At the DFT (PBEsol) level, In2AlN3 (P-3m1) (-1.2% uniaxial strain along [0001]) shows an elastic stiffness constant C13 of 107.6 GPa, an elastic stiffness constant C33 of 427.0 GPa, an elastic stiffness constant C44 of 118.7 GPa, an E(ε) − E(0) of 1.964 meV per atom, a stress along the uniaxial loading direction (positive for tension) of -4.625 GPa and a Hill-averaged Poisson ratio of 0.257.
According to DFT (PBEsol), ScInN2 (R3m) (remark: without LO-TO splitting) has a highest phonon wavenumber at q = 0 (without LO–TO splitting) of 587 1/cm.
At the TPSS level, D022 NbAl3 (No. 139) shows a density of states N(E) averaged over approximately EF ± 0.2 eV of 0.130 states/eV per atom.
Experiment gives unstrained CdSe (P63mc) a volume of 28.05 Å³/atom (diffraction). According to Stillinger-Weber (force field), cadmoselite (CdSe) ((0001) plane strained biaxially by -2%) has an average volume per atom of 26.9 Å^3/atom.
At the PBE+SOC level, YScAlN3 (P3m1) shows a computed direct band gap of 1.474 eV.
Measurements on unstrained AgCd (Pm-3m) find a band gap of 0 eV (metallic, no gap). According to rev-vdW-DF2, beta′-AgCd (uniaxial [111] strain of -2.4%) has a computed electronic band gap of 0.00 eV.
As measured, InN (wurtzite, P63mc) has an electron mobility of 3200 cm²/(V s) (298 K, low doping). As measured, unstrained InN (wurtzite, P63mc) has a hole mobility of 30 cm²/(V s) (300 K). According to PBEsol on HSE06 bands + spin-orbit coupling, wurtzite InN (No. 186) (uniaxial [11-20] strain of +1.2%) has a mean mobility of electrons over crystal directions at room temperature of 4811 cm² V⁻¹ s⁻¹, an electron mobility μe in the loading direction at room temperature of 4921 cm² V⁻¹ s⁻¹, a μn (⊥ stress, avg., 300 K) of 4755 cm² V⁻¹ s⁻¹, a direction-averaged hole drift mobility at room temperature of 66.87 cm² V⁻¹ s⁻¹ and an average μh normal to the stress axis at room temperature of 76.98 cm² V⁻¹ s⁻¹.
At the r2SCAN meta-GGA level, AgAl (No. 194) shows a density of states N(E) averaged over approximately EF ± 0.2 eV of 0.265 states/eV per atom and an average band velocity magnitude at EF of 10.11 10⁵ m/s.
At the MACE-MPA-0 (machine-learned potential) level, HfNbN (No. 156) shows an elastic stiffness constant C44 of 51.08 GPa, a Hill-averaged Poisson ratio of 0.325, a longitudinal wave speed cL in a polycrystal of 5.383 km/s, a transverse sound velocity vt of the polycrystalline aggregate of 2.739 km/s and a Debye temperature derived from elastic moduli of 375.1 K.
According to DFT (PBEsol), CoPtCuAl3 (No. 99) has a mass per unit volume of 8.595 g/cm³, an average nearest-neighbor distance of 2.528 angstrom, a lattice parameter a of 2.933 angstrom, a cell length c of 8.946 angstrom and an average distance from the Cu site to its 8 nearest neighbors of 2.562 angstrom.
At the SCAN level, GeSi3 (P-4m2) (-2.4% biaxial strain in the (001) plane) shows a computed electronic band gap of 0.29 eV.
In the lab, unstrained ZnO (P63mc) shows a C33 of 210.9 GPa (single crystal) and a C44 of 42.47 GPa. In the lab, unstrained ZnO (hexagonal, point group 6mm, P63mc) shows a longitudinal speed of sound of 6400 m/s (single crystal, extensional mode). In the lab, unstrained ZnO (zincite, P63mc) shows a Poisson's ratio of 0.357. At the DFT (PBEsol) level, wurtzite ZnO ((0001) plane strained biaxially by +0.5%) shows an elastic stiffness constant C33 of 207.1 GPa, an elastic stiffness constant C44 of 36.22 GPa, an E(ε) − E(0) of 0.161 meV per atom, an average in-plane stress (σxx + σyy)/2 (tensile > 0) of 1.092 GPa, a Hill-averaged Poisson ratio of 0.373 and a longitudinal wave speed cL in a polycrystal of 5.878 km/s.
At the PBE+D3(BJ) level, NaLi3Br4 (No. 221) shows an average volume per atom of 21.5 Å^3/atom.
As measured, KI (Fm-3m) at ambient pressure has a volume of 44.09 Å³/atom (diffraction). At the DFT (PBEsol) level, KI (No. 225) (at a pressure of 3 GPa) shows an average volume per atom of 36.6 Å^3/atom.
According to DFT (PBEsol), L12 AgPd3 has a mass per unit volume of 11.84 g/cm³, an average nearest-neighbor distance of 2.767 angstrom, a lattice parameter a of 3.913 angstrom, a mean bond length at the Ag site for 12-fold coordination of 2.767 angstrom and a mean bond length at the Pd site for 12-fold coordination of 2.767 angstrom.
At the DFT (PBEsol) level, TaMo3 (No. 225) shows a computed electronic band gap of 0.00 eV.